| formula | space group | case | theory | theoretical direct band gap [eV] | measured |
|---|---|---|---|---|---|
| α-vanadia | - | atomically thin sheet, layer number N = 1 | r2SCAN+rVV10 | 2.755 | bulk V2O5 (Pmmn): smallest direct gap 2.3 eV (powder, diffuse reflectance) |
| 2H-tungsten telluride | No. 194 | atomically thin sheet, 3 ML | HSE06@PBE | 1.559 | - |
| ZnSiO3 | C2/m | - | LDA | 3.079 | - |
| C3Si | R3m | - | PBE0@PBE | 4.887 | - |
| Ge2Sc2S5 | P-3m1 | sheet, 2 layers | HSE06 | 1.407 | - |
| ordered Cd0.5Zn0.5Se | No. 156 | - | GGA-PBEsol | 0.509 | Cd0.5Zn0.5Se (alloy, F-43m): band gap 2.1 eV (experimental value quoted from Adachi's 2009 compilation) |
| Al2NP | No. 160 | (11-20) surface plane, 3.5 Å thick film | PBE+D3(BJ) | 2.847 | - |
| zircon-type bismuth orthovanadate | - | (110) surface plane, 10.5 Å thick film | PBE+U | 2.640 | - |
| ordered Cd0.5Zn0.5Te | No. 8 | - | HSE06@PBE | 1.620 | - |
| LiAlO2 | P41212 | (001) surface, 6.3 Å film | HSE06@PBE | 5.524 | - |
| zinc-blende gallium(III) phosphide | No. 216 | (110) surface plane, 5.8 Å thick film | PBEsol+D3(BJ) | 0.841 | bulk GaP (F-43m): smallest direct gap 2.78 eV (E0 end point of the alloy series) |
| ordered Hf0.5Ti0.5O2 | No. 13 | (001) surface plane, 10.2 Å thick film | HSE06 | 3.746 | - |